DFT results

Within MACE-MPA-0 (machine-learned potential), NaLaZr2O6 (P4/mmm) is found to have a lowest optical phonon at the zone centre (negative if imaginary) of -97.20 cm⁻¹. Within DFT (PBE), cubic Laves phase Au$_2$Na is found to have a lowest optical phonon at the zone centre (negative if imaginary) of 55.82 cm⁻¹. Within rev-vdW-DF2, ordered GaTe$_{0.5}$Se$_{0.5}$ (R3m) (-2.4% biaxial strain in the (0001) plane) is found to have a lowest optical phonon at the zone centre (negative if imaginary) of 50.45 cm⁻¹. AsB3O6 (C2) was studied in DFT-LDA, where its lowest optical phonon at the zone centre (negative if imaginary) equals 140.4 cm⁻¹. Within DFT (PBE), CuAu-ordered Ga$_{0.5}$Al$_{0.5}$N (-0.5% biaxial strain in the (110) plane) is found to have a lowest optical phonon at the zone centre (negative if imaginary) of 250.6 cm⁻¹ and a mean electronic relative permittivity of 5.210. As measured, Ga0.5Al0.5N (alloy, P63mc) has an electronic permittivity of 4.4 (film, in the basal plane, infrared ellipsometry). Fe8Co7Pd (P4/mmm) was studied in EAM (force field), where its lowest optical phonon at the zone centre (negative if imaginary) equals 53.93 cm⁻¹. Within DFT-LDA, delafossite AgInO2 (R-3m) is found to have a lowest optical phonon at the zone centre (negative if imaginary) of 81.88 cm⁻¹. ordered BaZr$_{0.5}$Ti$_{0.5}$O$_3$ (Fm-3m) (started as R3m) was studied in DFT (PBEsol), where its lowest optical phonon at the zone centre (negative if imaginary) equals 119.1 cm⁻¹.